We ran r²SCAN on ordered Nb₃As₀.₇₅P₀.₂₅ (Fm3̄, #202) and found that its average volume per atom is 16.6 Å^3/atom.
We ran HSE on silver iron phosphide (AgFeP) (P4/nmm, #129) (at 1.5 GPa) and found that its average volume per atom is 13.5 Å^3/atom.
When BaCu₂GeS₄ (I222, #23) is calculated with r²SCAN, the G_VRH is 11.30 GPa, the modulus of elasticity (Hill average) is 30.77 GPa, the Hill-averaged Poisson ratio is 0.361, the longitudinal sound velocity vl (polycrystalline) is 3.517 km/s and the isotropic aggregate VS is 1.639 km/s.
We ran HSE06@PBE on ordered CdS₀.₅Se₀.₅ (P3m1, #156) (+3.38% shear strain between [11-20] and [1-100]) and found that its calculated electronic band gap is 1.43 eV.
When magnesium lead zinc telluride (Mg₂PbZnTe₄) (Pm, #6) is calculated with TM (remark: doubtful: it includes the strain energy of another functional's geometry), the E_f is -0.49 eV/atom.
When lead tin telluride (Pb₅Sn₂Te₇) (Immm, #71) (Immm order with 48% unlike pairs) is calculated with HSE, the calculated electronic band gap is 0.80 eV.
We ran GGA-PBEsol on Fe3Co2PtNi2 (Fmmm) and found that its N(E) within ~0.2 eV of EF is 0.810 states/eV per atom, its spin polarisation near the Fermi level is -46.00 %, its G_VRH is 106.6 GPa, its modulus of elasticity (Hill average) is 276.4 GPa, its largest single-site spin moment (m_max) is 2.767 μB and its Hill-averaged Poisson ratio is 0.296.
When C₁₀H₄N₂S₂ (P1̄, #2) (-0.5% biaxial strain in the (010) plane) is calculated with r2SCAN+D3(BJ) (remark: doubtful), the electron band mass is 2.03 m_0.
We ran r²SCAN on calcium gallium oxide (Ca₂Ga₂O₅) (Ima2, #46) (-1.2% uniaxial strain along [010]) and found that its lattice parameter a is 14.72 Å, its cell length b is 5.522 Å, its lattice parameter c is 5.371 Å, its density is 4.557 g/cm^3, its average nearest-neighbor distance ⟨dNN⟩ is 1.974 Å and its min. Ga–1NN distance is 1.825 Å.
We ran PET-MAD-S 1.6 (machine-learned potential) on InGa4N2As3 (R3m) (-1.2% uniaxial strain along [11-20]) and found that its average volume per atom is 18.8 Å^3/atom.
We ran MS2 on chromium tantalum molybdenum carbide (Cr₂TaMoC₄) (Pmm2, #25) (+1.5% uniaxial strain along [010]) and found that its N(E) within ~0.2 eV of EF is 0.479 states/eV per atom.
We ran LDA on W₂TaSe₄Te₂ (P3m1, #156) and found that its calculated electronic band gap is 0.00 eV.
We ran HSE on Ca₃SiO (Imma, #74) (-1% uniaxial strain along [100]) and found that its average volume per atom is 20.8 Å^3/atom. Measurements on unstrained Ca3SiO (Pnma) find a volume of 20.98 Å³/atom (diffraction).
We ran HSE on ordered Al₀.₅In₀.₅S (R3̄m, #166) and found that its calculated electronic band gap is 0.00 eV.
When CsIH₆ (R3̄m, #166) is calculated with GGA-PBEsol, the E_f is 0.59 eV/atom.
When La₃Zn₂N₃P₂ (I4/mmm, #139) is calculated with MS-PBEl, the N(E) within ~0.2 eV of EF is 0.384 states/eV per atom.
When Nb2CoAl4 (Cm) (spins alternating (010) planes) is calculated with HSE, the magnetization M is 0.00 μ_B/atom.
We ran PET-MAD-S 1.6 (machine-learned potential) on the Ga-Au-Sn compound Ga₂Au₂Sn (P3m1, #156) and found that its G_VRH is 4.37 GPa, its modulus of elasticity (Hill average) is 12.87 GPa, its elastic stiffness c11 is 83.67 GPa, its elastic stiffness c12 is 69.80 GPa, its elastic stiffness c13 is 70.60 GPa and its elastic stiffness c33 is 86.34 GPa.
We ran GGA-PBEsol on CaPdSe₂O₆ (C2/c, #15) (remark: doubtful) and found that its electron band mass is 4.19 m_0.
When AgCo (P4/mmm) is calculated with PBEsol+SOC, the magnetization M is 0.86 μ_B/atom.
When the Ti-Ta-Re compound TiTaRe₃ (Fmm2, #42) is calculated with PET-MAD-S 1.6 (machine-learned potential), the average volume per atom is 15.5 Å^3/atom.
We ran GGA-PBEsol on Y3Co2Zn (P4/mmm) and found that its elastic stiffness c33 is 128.2 GPa, its elastic stiffness c44 is 35.89 GPa, its largest single-site spin moment (m_max) is 0.579 μB, its Hill-averaged Poisson ratio is 0.292, its longitudinal sound velocity vl (polycrystalline) is 4.577 km/s and its isotropic aggregate VS is 2.479 km/s.
We ran r²SCAN on ZrTaFe₂Ir₂Ga₂ (P4̄m2, #115) and found that its average volume per atom is 14.5 Å^3/atom.
We ran r²SCAN on Pd3Au2Ga2 (C2/m) (-2% uniaxial strain along [001]) and found that its calculated electronic band gap is 0.00 eV.
When Cu₂HgSiSe₄ (I4̄2m, #121) is calculated with vdW-DF2, the elastic stiffness c44 is 26.89 GPa, the Hill-averaged Poisson ratio is 0.318, the longitudinal sound velocity vl (polycrystalline) is 3.582 km/s, the isotropic aggregate VS is 1.849 km/s and the ΘD (elastic) is 208.7 K.
We ran GGA-PBEsol on sodium lithium silver iodide (NaLi₂AgI₄) (Aem2, #39) and found that its harmonic average of the effective mass of holes over crystal directions is 1.058 m_0, its G_VRH is 3.45 GPa, its modulus of elasticity (Hill average) is 9.70 GPa, its highest Γ-point phonon frequency of the simulation cell is 308.9 cm^-1, its E − E(I4̄2m ordering) is -0.615 meV atom⁻¹ and its Hill-averaged Poisson ratio is 0.405.
We ran HSE on Cs2NaFeClF5 (I4mm) and found that its E_f is -2.63 eV/atom.
When scandium platinum arsenide (ScPt₅As) (P4/mmm, #123) (on the lattice of ScPt5P) is calculated with r²SCAN, the K0 is 257 GPa.
We ran HSE on Cd3ZnS3Te (P3m1) (-1% uniaxial strain along [11-20]) and found that its calculated electronic band gap is 0.57 eV.
When the Ag-Al compound Ag₅Al₄ (Immm, #71) is calculated with GGA-PBEsol (remark: without LO-TO splitting), the highest phonon wavenumber at q = 0 (without LO–TO splitting) is 287 cm^-1.
When the Co-Al compound Co₅Al₂ (R3̄m, #166) is calculated with GGA-PBEsol, the average volume per atom is 11.1 Å^3/atom.
We ran r²SCAN on H₃GaNF₃ (Aem2, #39) (+0.75% biaxial strain in the (010) plane) and found that its longest F–X distance (X = first-shell neighbor) is 1.983 Å and its out-of-plane strain normal to (010) is -0.530 %.